{"compound": "stannite Cu2CdSiTe4", "space_group": "I-42m", "system": "at 8 GPa", "method": "PBEsol", "remark": "without LO-TO splitting", "highest optical phonon frequency at Γ [cm-1]": 405}
{"compound": "NbZrC", "space_group": "P3m1", "method": "SevenNet-l3i5 (machine-learned potential)", "remark": "without LO-TO splitting", "highest optical phonon frequency at Γ [cm-1]": 522}
{"compound": "SnGeO₄", "space_group": "Cmmm", "system": "at a pressure of 2.5 GPa", "method": "PBE", "remark": "without LO-TO splitting", "highest optical phonon frequency at Γ [cm-1]": 773}
{"compound": "rutile SnO2", "space_group": "P42/mnm", "system": "+1.2% shear strain between [001] and [100]", "method": "PBEsol", "remark": "without LO-TO splitting", "highest optical phonon frequency at Γ [cm-1]": 733, "observed": "unstrained SnO2 (rutile, P42/mnm): highest zone-centre phonon 779.2 cm⁻¹ (powder, Raman)"}
{"compound": "stishovite (silica)", "space_group": "P4₂/mnm", "method": "LDA", "remark": "without LO-TO splitting", "highest optical phonon frequency at Γ [cm-1]": 944, "observed": "highest zone-centre phonon 966.2 cm⁻¹ (Raman)"}
{"compound": "RhCoCuAl", "space_group": "F-43m", "method": "PBEsol", "remark": "without LO-TO splitting", "highest optical phonon frequency at Γ [cm-1]": 324}
{"compound": "HZO", "space_group": "P-4m2", "system": "uniaxial [110] strain of -0.8%", "method": "PBE", "remark": "without LO-TO splitting", "highest optical phonon frequency at Γ [cm-1]": 647}
{"compound": "tetradymite-type Sb₂SeTe₂", "space_group": "R-3m", "system": "+1.6% isotropic strain within the (0001) plane", "method": "PET-OMAD-S+D3(BJ) (machine-learned potential)", "remark": "without LO-TO splitting", "highest optical phonon frequency at Γ [cm-1]": 171, "observed": "unstrained Sb2SeTe2 (rhombohedral tetradymite-type, R-3m): highest zone-centre phonon 168 cm⁻¹ (300 K, polarised micro-Raman)"}
{"compound": "beta-Si3N4", "space_group": "P63/m", "system": "+2.4% biaxial strain in the (0001) plane", "method": "MACE-MPA-0+D3(BJ) (machine-learned potential)", "remark": "without LO-TO splitting", "highest optical phonon frequency at Γ [cm-1]": 944, "observed": "unstrained Si3N4 (beta, P63/m): highest zone-centre phonon 1045 cm⁻¹ (ceramic, 300 K, micro-Raman)"}
{"compound": "La2PtPdBi2", "space_group": "R3m", "method": "SevenNet-0 (machine-learned potential)", "remark": "without LO-TO splitting", "highest optical phonon frequency at Γ [cm-1]": 111}
{"compound": "CoPtAl₂", "space_group": "Imm2", "method": "MACE-MPA-0 (machine-learned potential)", "remark": "without LO-TO splitting", "highest optical phonon frequency at Γ [cm-1]": 332}
{"compound": "ZnTe", "space_group": "F-43m", "system": "+2.4% biaxial strain in the (001) plane", "method": "bond-order (force field)", "remark": "without LO-TO splitting", "highest optical phonon frequency at Γ [cm-1]": 238, "observed": "unstrained ZnTe (zinc blende, F-43m): highest zone-centre phonon 177 cm⁻¹ (single crystal, 300 K, off-resonance Raman)"}
{"compound": "Cs₂RbI₃", "space_group": "I4/mmm", "system": "uniaxial [001] strain of -1.5%", "method": "MACE-MPA-0+D3(BJ) (machine-learned potential)", "remark": "without LO-TO splitting", "highest optical phonon frequency at Γ [cm-1]": 84}
{"compound": "Li2NaAs", "space_group": "Fm-3m", "method": "PW91", "remark": "without LO-TO splitting", "highest optical phonon frequency at Γ [cm-1]": 317}
{"compound": "InGa₂AlO₆", "space_group": "R3", "system": "+1.2% isotropic strain within the (0001) plane", "method": "PBEsol", "remark": "without LO-TO splitting", "highest optical phonon frequency at Γ [cm-1]": 647}
{"compound": "MnPdPtCo", "space_group": "P4mm", "method": "PBE", "remark": "without LO-TO splitting", "highest optical phonon frequency at Γ [cm-1]": 230}